Computed values

We ran PET-MAD-S 1.6 (machine-learned potential) on Ga8SrBa (space group C2/m) ([100] axis strained uniaxially by -2%) and found that its strain energy is 2.365 meV atom⁻¹ and its σ (uniaxial, tension positive) is -1.784 GPa.
When orthorhombic tridymite (SiO2) (space group C2221) is calculated with GGA-PBEsol, the lattice constant a is 5.001 Å, the length of lattice vector b is 8.877 Å, the lattice constant c is 8.316 Å, the density is 2.162 g/cm³ and the mean nearest-neighbor separation is 1.615 Å. When SiO2 (C2221) is measured, a = 5.034, b = 8.755, c = 8.212 Å (diffraction, on the paper's own axes) and the density is 2.26 g/cm³ (α-tridymite, natural mineral).
We ran GGA-PBEsol on GaScO3 (space group P63/mmc) ((0001) in-plane biaxial strain of -1%) and found that its average volume per atom is 10.9 A^3/atom.
We ran PET-OMat-S (machine-learned potential) on Ga4In4As7Sb (space group Amm2) and found that its Hill-averaged shear modulus GH is 28.01 GPa and its Young's modulus (Voigt–Reuss–Hill average) is 71.10 GPa.
When Hf3Ge2SiN8 (space group Pm) is calculated with AM05, the conduction-band effective mass is 0.43 m₀.
We ran rev-vdW-DF2 on ScCl (space group R-3m) (in the YCl lattice) and found that its DOS near EF (about ±0.2 eV) is 1.664 states/eV per atom and its Fermi-surface average of vF is 1.059 10⁵ m/s.
We ran PET-OMat-S (machine-learned potential) on SnBaP2O8 (space group P-3m1) and found that its bulk modulus is 68 GPa.
We ran PET-OMAD-S (machine-learned potential) on Bi4Sb (space group I4/mmm) and found that its Hill-averaged shear modulus GH is 10.71 GPa, its Young's modulus (Voigt–Reuss–Hill average) is 30.30 GPa, its C11 is 65.14 GPa, its C12 is 57.46 GPa, its C13 is 56.06 GPa and its C33 is 64.59 GPa.
When Cd4SSeTe2 (space group Pm) is calculated with GGA-PBE, the average volume per atom is 32.0 A^3/atom.
We ran r²SCAN on AlGa2Bi2N5 (space group I-4m2) and found that its average volume per atom is 14.4 A^3/atom.
When Pb2Zn2TeSe3 (space group Fmm2) is calculated with LDA, the lowest ω_opt(Γ) (< 0 if imaginary) is 30.58 cm⁻¹.
When As3Sb (space group Pm) ([001] axis strained uniaxially by -1.6%) is calculated with PBEsol+D3(BJ), the strain energy is 2.960 meV atom⁻¹ and the σ (uniaxial, tension positive) is -2.771 GPa.
When NbMnB4 (space group Pmmm) is calculated with GGA-PBEsol, the enthalpy of formation is -0.50 eV per atom.
We ran SCAN on Co (space group Fm-3m) and found that its DOS near EF (about ±0.2 eV) is 0.593 states/eV per atom, its Fermi-surface average of vF is 5.550 10⁵ m/s, its spin polarisation in the vicinity of the Fermi level is -56.53 % and its highest spin magnetic moment among all atomic sites is 1.911 Bohr magnetons. In experiments on Co (cubic close-packed (fcc), nanocrystalline, Fm-3m), the ordered moment is 1.8 μB (film, 21.6 nm, for Co, 300 K, SQUID magnetometry).
When Bh PtCo (external pressure of 8 GPa) is calculated with GGA-PBEsol, the dilatation ΔV/V is -2.889 %.
When C15 CaAl2 (space group Fd-3m) is calculated with LAK, the average volume per atom is 21.1 A^3/atom. Measurements on CaAl2 (Fd-3m) find a volume of 21.49 Å³/atom (diffraction).
We ran rev-vdW-DF2 on Ge4SSe2Te (space group Pm) and found that its enthalpy of formation is -0.22 eV per atom.
We ran GGA-PBE on Ru2SrBaO6 (space group Amm2) ((100) in-plane biaxial strain of +0.75%) and found that its average volume per atom is 13.1 A^3/atom.
We ran GGA-PBEsol on In4NAs3 (space group Amm2) and found that its density is 5.897 g/cm³, its mean nearest-neighbor separation is 2.404 Å, its lattice constant a is 4.086 Å, its length of lattice vector b is 8.259 Å, its lattice constant c is 11.65 Å and its average nearest-neighbor distance at the 4-coordinate N site is 2.282 Å.
When Sc2BeP2S (space group P-6m2) (external pressure of 6 GPa) is calculated with r²SCAN, the average volume per atom is 19.8 A^3/atom.
We ran PBE+D3(BJ) on Ti2Cl3I3 (space group Pm) (+2.25% uniaxial strain along [010]) and found that its highest spin magnetic moment among all atomic sites is 0.000 Bohr magnetons, its strain energy is 2.197 meV atom⁻¹, its σ (uniaxial, tension positive) is 1.209 GPa and its DOS near EF (about ±0.2 eV) is 0.427 states/eV per atom.
We ran MACE-MPA-0 (machine-learned potential) on a sheet of Sb2SeTe2 (+1% uniaxial strain along a shortest lattice vector, other dimensions held) and found that its strain energy is 0.465 meV atom⁻¹ and its uniaxial stress (tension positive) is 0.469 N/m.
We ran HSE06@PBE on LiBS2 (space group R3m) and found that its theoretical band gap is 2.01 eV.
We ran GGA-PBE on PdFe2Co (space group P-6m2) and found that its net magnetization is 1.82 μB/atom.
When SnSi3O8 (space group Immm) ((010) in-plane biaxial strain of +1.5%) is calculated with HSE, the theoretical band gap is 5.18 eV.
We ran GGA-PBEsol on Al2TiLa3O9 (space group Cmmm) ((001) in-plane biaxial strain of +1.6%) and found that its net magnetization is 0.06 μB/atom.
We ran GGA-PBEsol on CsCdBr3 (space group P63/mmc) and found that its lowest ω_opt(Γ) (< 0 if imaginary) is 20.69 cm⁻¹, its mean electronic dielectric constant ε∞ is 3.568 and its directionally averaged long-wavelength refractive index is 1.889. Experiment gives it a refractive index of 1.76 (at 1000 nm, quoted in a review table).
We ran PET-MAD-S 1.6 (machine-learned potential) on RbBr2F (space group P4/mmm) and found that its C44 is 0.39 GPa and its polycrystalline Poisson's ratio ν (Hill average) is 0.374.
We ran GGA-PBEsol on PbCrO4 (space group Cmmm) and found that its lattice constant a is 6.676 Å, its length of lattice vector b is 6.721 Å, its lattice constant c is 3.134 Å, its density is 7.632 g/cm³, its mean nearest-neighbor separation is 1.948 Å and its min. Pb–1NN distance is 2.136 Å. In experiments on PbCrO4 (monoclinic, P21/c), the density is 6.12 g/cm³ (288 K).
We ran LDA on TaSbO5 (space group Pm) and found that its theoretical band gap is 1.47 eV.
When W4S5Se3 (space group P3m1) is calculated with PBE+D3(BJ), the enthalpy of formation is -0.79 eV per atom.
We ran LDA on In8P2As3Sb3 (space group P3m1) and found that its enthalpy of formation is -0.13 eV per atom.